Computed values

Q: What does r²SCAN+rVV10 give for tetragonal bismuth oxyiodide?
A: The density-of-states mass of the electrons is 0.76 mₑ, the electron mass in the lightest direction is 0.21 mₑ, the electron mass in the heaviest direction is 15.23 mₑ, the electrons' distance to the next band at their edge is 0.63 eV, the density-of-states mass of the holes is 3.72 mₑ and the hole mass in the lightest direction is 0.51 mₑ.

Q: What does HSE06 with spin-orbit coupling give for SrBeBiH (P3m1)?
A: The excess of the least direct gap over the band gap by HSE06 with spin-orbit coupling is 0.61 eV and the narrowing of HSE06's band gap by spin-orbit coupling is 0.56 eV.

Q: What does HSE06 give for ZnC2N3 (P-1, No. 2)?
A: The theoretical least direct gap is 3.22 eV.

Task: estimate the r²SCAN, quasi-harmonic to first order result for Ti2BN (Cmcm).
Answer: mean linear thermal expansion at 300 K by r2SCAN 6.1 10⁻⁶/K, mean linear thermal expansion from 300 to 1000 K by r2SCAN 7.7 10⁻⁶/K and mean Grüneisen parameter at 300 K by r2SCAN 1.45

Q: What does HSE06 give for OsSbP (Pmn21)?
A: The theoretical band gap is 0.90 eV.

Q: What does HSE06 give for K2Pb2O3 (R32, No. 155)?
A: The theoretical least direct gap is 2.60 eV.

Q: What does r2SCAN give for Ba2BiVO6 (Cmc2_1, No. 36)?
A: The net moment is 0.00 μB/atom.

Task: estimate the r2SCAN result for FePS (P2_1/c, No. 14).
Answer: volume 13.2 Å³/atom

Q: What does r2SCAN give for BaCdTe2 (P6_3mc, No. 186)?
A: The theoretical band gap is 0.95 eV.

Q: What does isotropic Eliashberg theory in PBEsol give for Sc2ZrC2 (R-3m, No. 166)?
A: The superconducting temperature by isotropic Eliashberg theory is 0.0 K.

Task: estimate the r²SCAN+rVV10 result for mercury(II) bromide iodide (Cmc2_1, No. 36).
Answer: energy of formation -0.43 eV/atom

Q: What does r²SCAN+rVV10 give for tin telluride (Cmcm, No. 63)?
A: The volume is 31.7 Å³/atom.
In experiments on SnTe (Fm-3m), the volume is 31.45 Å³/atom (diffraction).